Task: estimate the PET-OMAD-S (machine-learned potential) result for substitutional Te on the P site in BaPt$_{2}$P (I4$_{1}$/amd) (1 out of 8).
Answer: substitutional energy 0.78 eV

Q: What does r2SCAN meta-GGA give for a neutral Y-site vacancy (next to 1 P, 2 Sb and 3 Te) in Y$_{8}$Sb$_{3}$PTe$_{4}$ (R$\bar{3}$m) (supercell of 32 atoms)?
A: The average outward displacement of the defect's nearest neighbors is -0.006 angstrom and the largest displacement of a host atom is 0.185 angstrom.

Q: What does HSE06 hybrid DFT give for Zr$_{6}$MnSi$_{2}$ (P31m)?
A: The N(E) within ~0.4 eV of E$_{F}$ is 0.848 states/eV per atom.

Task: estimate the HSE06 hybrid DFT result for Pb$_{4}$GeTe$_{5}$(110) surface (I4) (21.3 Å thick layer).
Answer: mean NN distance 3.000 angstrom, slab thickness between the outermost nuclei 19.79 angstrom and shortest nearest-neighbor distance 2.767 angstrom

Task: estimate the vdW-DF3-opt2 result for PbSiO3 (Pm-3m).
Answer: computed band-gap energy 1.58 eV

Q: What does r2SCAN+D3(BJ) give for W$_{2}$SSe$_{2}$Te (P3m1)?
A: The lattice constant a is 3.319 angstrom and the c-axis length is 13.20 angstrom.

Q: What does BEEF-vdW give for substitutional Sb on the Fe site in L10 NiFe (P4/mmm) (1 out of 16)?
A: The N(E) within ~0.4 eV of E$_{F}$ is 0.756 states/eV per atom, the spin polarization near the Fermi level is -50.07 %, the net μ$_{spin}$ per cell is 48.86 μB and the maximum site-projected spin moment is 2.711 μB.

Q: What does MS-PBEl give for V$_{3}$S$_{4}$ (C2/m)?
A: The net magnetization is 0.29 μB per atom.

Task: estimate the DFT-LDA result for a (001)-cut slab of ZrTiSn (~8 Å thick, indexed on the ordered crystal's axes, outermost Sn replaced by Ga).
Answer: net magnetization 0.00 μB per atom

Task: estimate the DFT-LDA result for the (100) surface of Ti4CoCu3 (I4mm) (6.4 Å film).
Answer: work function φ 4.36 eV

Task: estimate the r2SCAN meta-GGA result for CaAg$_{4}$P$_{2}$ (Cmmm).
Answer: N(E) within ~0.4 eV of E$_{F}$ 0.245 states/eV per atom

Task: estimate the HSE06 hybrid DFT result for Rb$_{2}$MgZn$_{2}$Se$_{4}$(010) surface (C2/m) (4.0 Å thick layer).
Answer: computed direct gap E$_{g}$,dir 2.958 eV

Q: What does SevenNet-0 (machine-learned potential) give for substitutional vanadium on the Nb site (16-fold site) in Be$_{3}$Nb (R$\bar{3}$m) (1 out of 12)?
A: The substitutional energy is -0.24 eV.

Q: What does r2SCAN meta-GGA give for L21 VNi$_{2}$Al?
A: The N(E) within ~0.4 eV of E$_{F}$ is 0.924 states/eV per atom.

Q: What does r2SCAN meta-GGA give for BaMn$_{2}$Bi$_{2}$ (P2$_{1}$/m) (remark: not the ground state)?
A: The longitudinal acoustic velocity (polycrystalline average) is 2.955 km/s, the polycrystalline transverse sound velocity is 1.657 km/s and the Θ$_{D}$ (elastic) is 177.0 K.
As measured, BaMn2Bi2 (ThCr2Si2-type tetragonal, I4/mmm) has a Debye temperature of 165 K (single crystal, calorimetric, relaxation calorimetry).

Task: estimate the DFT-LDA result for Pb$_{8}$Sn$_{2}$Se$_{3}$S$_{3}$Te$_{4}$ (Amm2) (remark: doubtful: it includes the strain energy of another functional's geometry).
Answer: mixing energy relative to Pb$_{4}$SnSe$_{3}$Te$_{2}$ and Pb$_{4}$SnS$_{3}$Te$_{2}$ in the I4mm structure 2.565 meV atom⁻¹